Simulation summary

Within DFT (PBEsol), NaCl-type SrS is found to have a lattice thermal conductivity (κxx + κyy + κzz)/3 at 300 K of 12.75 W/(m K) and an average lattice thermal conductivity of the isotopically pure crystal at 300 K of 12.87 W/(m K).
Experiment gives unstrained MgCO3 (magnesite, R-3c) a thermal conductivity of 5.83 W/(m K) (polycrystal, 298 K, average over crystal orientations) and a thermal conductivity of 5.83 W/(m K) (polycrystal, 298 K). Within PET-MAD-S 1.6+D3(BJ) (machine-learned potential), calcite-type MgCO3 (+0.5% (0001) biaxial strain) is found to have a lattice thermal conductivity (κxx + κyy + κzz)/3 at 300 K of 17.29 W/(m K), a basal-plane (⊥ c) lattice thermal conductivity at T = 300 K of 17.12 W/(m K), a κL along the c axis at 300 K of 17.62 W/(m K) and an average lattice thermal conductivity of the isotopically pure crystal at 300 K of 17.74 W/(m K).
Within PET-OMat-S+D3(BJ) (machine-learned potential), InAl2Sb3 [I-4m2] is found to have a lattice thermal conductivity (κxx + κyy + κzz)/3 at 300 K of 13.35 W/(m K), a basal-plane (⊥ c) lattice thermal conductivity at T = 300 K of 14.98 W/(m K) and an average lattice thermal conductivity of the isotopically pure crystal at 300 K of 13.45 W/(m K).
Experiment gives ZnS (F-43m) a thermal conductivity of 26.6 W/(m K) (cubic, single crystal, 298 K). Within DFT (PBEsol), zinc-blende ZnS [F-43m] is found to have a lattice thermal conductivity (κxx + κyy + κzz)/3 at 300 K of 40.44 W/(m K) and an average lattice thermal conductivity of the isotopically pure crystal at 300 K of 46.91 W/(m K).
T2-MgAl2C2 [P-3m1] (uniaxially strained by -3% along [11-20]) was studied in PET-OMat-S (machine-learned potential), where its lattice thermal conductivity (κxx + κyy + κzz)/3 at 300 K equals 17.58 W/(m K), its basal-plane (⊥ c) lattice thermal conductivity at T = 300 K equals 19.67 W/(m K), its κL along the c axis at 300 K equals 13.40 W/(m K) and its average lattice thermal conductivity of the isotopically pure crystal at 300 K equals 18.08 W/(m K).
Al2AsP [P-4m2] (4/4 SL) was studied in DFT (PBEsol), where its lattice thermal conductivity (κxx + κyy + κzz)/3 at 300 K equals 35.18 W/(m K), its basal-plane (⊥ c) lattice thermal conductivity at T = 300 K equals 41.09 W/(m K), its κL along the c axis at 300 K equals 23.36 W/(m K) and its average lattice thermal conductivity of the isotopically pure crystal at 300 K equals 35.18 W/(m K).
Within PET-OMat-S+D3(BJ) (machine-learned potential), SrMg2Sb2 [P-3m1] (-1% (0001) biaxial strain) is found to have a lattice thermal conductivity (κxx + κyy + κzz)/3 at 300 K of 6.946 W/(m K), a basal-plane (⊥ c) lattice thermal conductivity at T = 300 K of 6.880 W/(m K), a κL along the c axis at 300 K of 7.077 W/(m K) and an average lattice thermal conductivity of the isotopically pure crystal at 300 K of 7.040 W/(m K).
As measured, CdF2 (Fm-3m) has a thermal conductivity of 4.4 W/(m K) (300 K, steady-state longitudinal heat flow). cubic CdF2 was studied in DFT (PBEsol) (remark: doubtful), where its lattice thermal conductivity (κxx + κyy + κzz)/3 at 300 K equals 3.728 W/(m K) and its average lattice thermal conductivity of the isotopically pure crystal at 300 K equals 3.736 W/(m K).
Within PET-OMat-S+D3(BJ) (machine-learned potential), ZnAl2S4 [Fd-3m] is found to have a lattice thermal conductivity (κxx + κyy + κzz)/3 at 300 K of 13.08 W/(m K) and an average lattice thermal conductivity of the isotopically pure crystal at 300 K of 13.32 W/(m K).
Be2SeS [P-4m2] (4/4 SL) was studied in PET-OMAD-S (machine-learned potential), where its lattice thermal conductivity (κxx + κyy + κzz)/3 at 300 K equals 62.98 W/(m K), its basal-plane (⊥ c) lattice thermal conductivity at T = 300 K equals 76.50 W/(m K), its κL along the c axis at 300 K equals 35.95 W/(m K) and its average lattice thermal conductivity of the isotopically pure crystal at 300 K equals 89.32 W/(m K).
zinc-blende SiGe (at 2 gigapascals) was studied in PET-OMat-S (machine-learned potential), where its lattice thermal conductivity (κxx + κyy + κzz)/3 at 300 K equals 119.1 W/(m K) and its average lattice thermal conductivity of the isotopically pure crystal at 300 K equals 163.1 W/(m K).
In experiments on ZnO (P63mc) at ambient pressure, the thermal conductivity is 54 W/(m K) (300 K, handbook value). zinc-blende ZnO (at 4 gigapascals) was studied in DFT (PBEsol), where its lattice thermal conductivity (κxx + κyy + κzz)/3 at 300 K equals 48.95 W/(m K) and its average lattice thermal conductivity of the isotopically pure crystal at 300 K equals 55.45 W/(m K).
Measurements on unstrained B (rhombic) find a thermal conductivity of 27.4 W/(m K) (298 K). Measurements on unstrained B (β, R-3m) find a thermal conductivity of 0.27 W/(cm K) (single crystal, 290 K, averaged over crystal directions). Measurements on unstrained B (β-rhombohedral, R-3m) find a thermal conductivity of 27.4 W/(m K) (298 K). alpha-rhombohedral B (-2.4% (10-10) biaxial strain) was studied in PET-OMAD-S (machine-learned potential), where its lattice thermal conductivity (κxx + κyy + κzz)/3 at 300 K equals 124.2 W/(m K), its basal-plane (⊥ c) lattice thermal conductivity at T = 300 K equals 104.4 W/(m K), its κL along the c axis at 300 K equals 163.8 W/(m K) and its average lattice thermal conductivity of the isotopically pure crystal at 300 K equals 148.3 W/(m K).
As measured, CdSe (hexagonal, P63mc) has a thermal conductivity of 6.9 W/(m K) (single crystal, along c, undoped). As measured, CdSe (hexagonal, point group 6mm, P63mc) at ambient pressure has a thermal conductivity of 6.2 W/(m K) (single crystal, in the basal plane, 293 K). As measured, CdSe (wurtzite, P63mc) at ambient pressure has a thermal conductivity of 0.09 W/(cm K) (300 K). Within PET-OMAD-S (machine-learned potential), wurtzite CdSe [P63mc] (at 1 GPa) is found to have a lattice thermal conductivity (κxx + κyy + κzz)/3 at 300 K of 6.693 W/(m K), a basal-plane (⊥ c) lattice thermal conductivity at T = 300 K of 6.263 W/(m K), a κL along the c axis at 300 K of 7.553 W/(m K) and an average lattice thermal conductivity of the isotopically pure crystal at 300 K of 6.871 W/(m K).
Within PET-OMat-S+D3(BJ) (machine-learned potential), Rb2PtTe2 [Immm] is found to have a lattice thermal conductivity (κxx + κyy + κzz)/3 at 300 K of 1.784 W/(m K) and an average lattice thermal conductivity of the isotopically pure crystal at 300 K of 1.792 W/(m K).
Within PET-OMAD-S (machine-learned potential), NaInSe2 [R-3m] is found to have a lattice thermal conductivity (κxx + κyy + κzz)/3 at 300 K of 1.737 W/(m K), a basal-plane (⊥ c) lattice thermal conductivity at T = 300 K of 2.107 W/(m K), a κL along the c axis at 300 K of 0.998 W/(m K) and an average lattice thermal conductivity of the isotopically pure crystal at 300 K of 1.745 W/(m K).
Within PET-MAD-S 1.6 (machine-learned potential), MgZnO2 [P-6m2] (-1% (0001) biaxial strain) is found to have a lattice thermal conductivity (κxx + κyy + κzz)/3 at 300 K of 28.34 W/(m K), a basal-plane (⊥ c) lattice thermal conductivity at T = 300 K of 22.54 W/(m K), a κL along the c axis at 300 K of 39.93 W/(m K) and an average lattice thermal conductivity of the isotopically pure crystal at 300 K of 29.74 W/(m K).
Experimentally, CuAlO2 (R-3m) has a thermal conductivity of 3.5 W/(m K) (delafossite, 298 K, bulk material) and a thermal conductivity of 3.5 W/(m K) (delafossite, 298 K). delafossite CuAlO2 [R-3m] was studied in PET-OMAD-S (machine-learned potential), where its lattice thermal conductivity (κxx + κyy + κzz)/3 at 300 K equals 46.12 W/(m K), its basal-plane (⊥ c) lattice thermal conductivity at T = 300 K equals 42.43 W/(m K), its κL along the c axis at 300 K equals 53.52 W/(m K) and its average lattice thermal conductivity of the isotopically pure crystal at 300 K equals 46.68 W/(m K).
Within PET-MAD-S 1.6 (machine-learned potential), PbSb2O6 [P-31m] is found to have a lattice thermal conductivity (κxx + κyy + κzz)/3 at 300 K of 5.078 W/(m K), a basal-plane (⊥ c) lattice thermal conductivity at T = 300 K of 6.486 W/(m K), a κL along the c axis at 300 K of 2.263 W/(m K) and an average lattice thermal conductivity of the isotopically pure crystal at 300 K of 5.106 W/(m K).
As measured, BN (F-43m) has a thermal conductivity of 748 W/(m K) (cubic, 300 K). zinc-blende BN was studied in DFT (PBEsol), where its lattice thermal conductivity (κxx + κyy + κzz)/3 at 300 K equals 879.1 W/(m K) and its average lattice thermal conductivity of the isotopically pure crystal at 300 K equals 1853 W/(m K).
Experiment gives GaAs (F-43m) a thermal conductivity of 46 W/(m K) (typical value). zinc-blende GaAs [F-43m] was studied in DFT (PBEsol), where its lattice thermal conductivity (κxx + κyy + κzz)/3 at 300 K equals 36.28 W/(m K) and its average lattice thermal conductivity of the isotopically pure crystal at 300 K equals 37.02 W/(m K).
When CdTe (zincblende, F-43m) at ambient pressure is measured, the thermal conductivity is 0.06 W/(cm K). CdTe (at 2 gigapascals) was studied in DFT (PBEsol), where its lattice thermal conductivity (κxx + κyy + κzz)/3 at 300 K equals 4.529 W/(m K) and its average lattice thermal conductivity of the isotopically pure crystal at 300 K equals 4.627 W/(m K).
Experimentally, NaCl (rock salt, Fm-3m) at ambient pressure has a thermal conductivity of 6.5 W/(m K). rock-salt NaCl [Fm-3m] (at 6 GPa) was studied in PET-OMat-S (machine-learned potential) (remark: doubtful), where its lattice thermal conductivity (κxx + κyy + κzz)/3 at 300 K equals 12.26 W/(m K) and its average lattice thermal conductivity of the isotopically pure crystal at 300 K equals 12.54 W/(m K).
Within PET-OMAD-S (machine-learned potential), rock-salt CaS [Fm-3m] (at 2 gigapascals) is found to have a lattice thermal conductivity (κxx + κyy + κzz)/3 at 300 K of 29.88 W/(m K) and an average lattice thermal conductivity of the isotopically pure crystal at 300 K of 31.73 W/(m K).
Within PET-OMat-S (machine-learned potential), InAl2PAs2 [I-4m2] (+0.75% (001) biaxial strain) is found to have a lattice thermal conductivity (κxx + κyy + κzz)/3 at 300 K of 17.74 W/(m K), a basal-plane (⊥ c) lattice thermal conductivity at T = 300 K of 20.84 W/(m K) and an average lattice thermal conductivity of the isotopically pure crystal at 300 K of 17.76 W/(m K).
antifluorite Na2Se (-0.5% (111) biaxial strain) was studied in PET-OMAD-S (machine-learned potential), where its lattice thermal conductivity (κxx + κyy + κzz)/3 at 300 K equals 3.569 W/(m K), its basal-plane (⊥ c) lattice thermal conductivity at T = 300 K equals 3.577 W/(m K), its κL along the c axis at 300 K equals 3.553 W/(m K) and its average lattice thermal conductivity of the isotopically pure crystal at 300 K equals 3.601 W/(m K).
Within PET-OMat-S (machine-learned potential), O3-NaScO2 (+2% (0001) biaxial strain) is found to have a lattice thermal conductivity (κxx + κyy + κzz)/3 at 300 K of 7.155 W/(m K), a basal-plane (⊥ c) lattice thermal conductivity at T = 300 K of 8.647 W/(m K), a κL along the c axis at 300 K of 4.171 W/(m K) and an average lattice thermal conductivity of the isotopically pure crystal at 300 K of 7.157 W/(m K).
In the lab, BAs (F-43m) at ambient pressure shows a thermal conductivity of 2400 W/(m K) (295 K, nanosecond TDTR with no transducer). Within PET-OMat-S (machine-learned potential), cubic BAs [F-43m] (at 5 gigapascals) is found to have a lattice thermal conductivity (κxx + κyy + κzz)/3 at 300 K of 1098 W/(m K) and an average lattice thermal conductivity of the isotopically pure crystal at 300 K of 1239 W/(m K).
Within PET-OMAD-S (machine-learned potential), GaBPSb [P3m1] (at 3 gigapascals) is found to have a lattice thermal conductivity (κxx + κyy + κzz)/3 at 300 K of 53.23 W/(m K), a basal-plane (⊥ c) lattice thermal conductivity at T = 300 K of 59.63 W/(m K), a κL along the c axis at 300 K of 40.41 W/(m K) and an average lattice thermal conductivity of the isotopically pure crystal at 300 K of 55.64 W/(m K).
InGaAlP3 [P3m1] (uniaxially strained by +0.8% along [0001]) was studied in PET-OMAD-S+D3(BJ) (machine-learned potential), where its lattice thermal conductivity (κxx + κyy + κzz)/3 at 300 K equals 30.64 W/(m K), its basal-plane (⊥ c) lattice thermal conductivity at T = 300 K equals 34.80 W/(m K), its κL along the c axis at 300 K equals 22.34 W/(m K) and its average lattice thermal conductivity of the isotopically pure crystal at 300 K equals 31.14 W/(m K).
In the lab, unstrained SnO2 (P42/mnm) shows a thermal conductivity of 30.3 W/(m K) (ceramic, 311 K, 98% SnO2, bulk density 6.62 g/cm3) and a thermal conductivity of 98 W/(m K) (along c, 300 K). In the lab, unstrained SnO2 (rutile, P42/mnm) shows a thermal conductivity of 55 W/(m K) (in the basal plane). rutile SnO2 (-1.5% (001) biaxial strain) was studied in PET-MAD-S 1.6 (machine-learned potential), where its lattice thermal conductivity (κxx + κyy + κzz)/3 at 300 K equals 43.09 W/(m K), its basal-plane (⊥ c) lattice thermal conductivity at T = 300 K equals 37.40 W/(m K), its κL along the c axis at 300 K equals 54.49 W/(m K) and its average lattice thermal conductivity of the isotopically pure crystal at 300 K equals 45.56 W/(m K).
Experiment gives RuAs2 (Pnnm) a thermal conductivity of 16 W/(m K) (polycrystal, 295 K, laser flash). marcasite-type RuAs2 was studied in PET-MAD-S 1.6 (machine-learned potential), where its lattice thermal conductivity (κxx + κyy + κzz)/3 at 300 K equals 32.30 W/(m K) and its average lattice thermal conductivity of the isotopically pure crystal at 300 K equals 35.48 W/(m K).